## Pt2Ag3 (space group R-3m)
EAM (force field) results
bulk modulus: 159 GPa

## Ba2As2O7 (space group Imma)
DFT-HSE06 results
ρ: 6.254 g/cm3
mean distance to the closest neighbouring atom: 1.949 Å
cell parameter a: 7.383 Å
lattice parameter b: 10.10 Å
c-axis lattice parameter: 7.644 Å
mean distance d_avg of the 6 nearest atoms from the As site: 1.900 Å

## alpha-VIr (space group Cmmm), +2.4% uniaxial strain along [010], other dimensions held
MS2 results
N(E) within ~0.2 eV of E_F: 0.562 states/eV per atom
mean magnitude of the group velocity on the Fermi surface: 2.890 10⁵ m/s

## Hf2Zr3Rh (space group R-3m)
DFT-HSE06 results
calculated E_g: 0.00 eV

## Al6N5P (space group P31m)
r2SCAN0 results
calculated minimum direct band gap: 5.505 eV

## VTaP2 (space group Imm2)
PET-MAD-S 1.6 (machine-learned potential) results
mean atomic volume: 14.5 Å³ per atom

## SrGa2Ge2O8 (space group P-3)
SevenNet-l3i5 (machine-learned potential) results
C44: 24.18 GPa
highest Γ-point phonon frequency of the simulation cell: 960.8 cm⁻¹
ν_VRH: 0.332
aggregate compressional wave velocity V_P: 5.403 km s⁻¹
polycrystalline shear wave velocity: 2.708 km s⁻¹
Debye temperature Θ_D from the average sound velocity: 360.7 K

## BaAg2AuZn (space group I4mm)
r2SCAN+rVV10 results
mean atomic volume: 23.1 Å³ per atom

## m-LiMnO2
SCAN results
remark: not the ground state
max. atomic spin moment m_s: 3.649 μB
lab value: LiMnO2 (Pmmn): ordered moment 3.69 μB (for Mn, at 11 K, by neutron diffraction, on a powder)

## SrCoGa (space group P4/nmm)
DFT-r2SCAN results
ρ_0 × λ (∥ c): 34.82 10⁻¹⁶ Ω m²

## Cu2Sb (space group Fm-3m)
DFT-r2SCAN results
N(E) within ~0.2 eV of E_F: 0.360 states/eV per atom
mean magnitude of the group velocity on the Fermi surface: 9.389 10⁵ m/s

## BaBiO2I (space group I4mm)
r2SCAN+D3(BJ) results
static relative permittivity: 24.0